Computed values

formula & symmetry & system & theory & remark & result & experimental value \\
\hline
Pd2Si & I4/mmm & - & DFT (PBE) & - & elastic tensor component C$_{13}$ 139.2 GPa; elastic tensor component C$_{33}$ 184.5 GPa; elastic tensor component C$_{44}$ 45.02 GPa; polycrystalline Poisson's ratio ν (Hill average) 0.382; polycrystalline longitudinal sound velocity 5.011 km s⁻¹; aggregate shear-wave velocity V$_S$ 2.186 km s⁻¹ & - \\
Al$_3$Rh & P$\bar{6}$m2 & - & DFT (PBEsol) & - & unit cell dimension a 2.903 angstrom; lattice parameter c 8.303 angstrom; density 5.037 g/cm^3; average nearest-neighbor distance 2.595 angstrom & - \\
TiTa & Cmmm & -1% biaxial strain in the (010) plane & DFT (PBEsol) & - & volume per atom 16.9 A^3/atom & - \\
SnSiO4 & P63mc & - & HSE06@PBE & - & calculated band gap 4.90 eV & - \\
Li$_8$O$_6$Sn & R$\bar{3}$ & - & DFT (PBE) & doubtful & directionally averaged hole effective mass (harmonic mean) 1.981 m_e & - \\
Sb & Pm$\bar{3}$m & - & DFT (PBEsol) & - & density 7.022 g/cm^3; average nearest-neighbor distance 3.065 angstrom; unit cell dimension a 3.065 angstrom; average nearest-neighbor distance at the 6-coordinate Sb site 3.065 angstrom & a = 3.16 Å (diffraction); Sb (R-3m): density 6.69 g/cm³ (300 K) \\
O$_4$Y$_2$Zn & I4/mmm & at 4 GPa & MACE-MPA-0 (machine-learned potential) & - & volume per atom 12.7 A^3/atom & - \\
O$_2$Ta & I4$_1$/amd & at 6 GPa & DFT (PBEsol) & - & calculated band gap 0.00 eV & O2Ta (P42/mnm): band gap 0.3 eV (film, spectroscopic ellipsometry) \\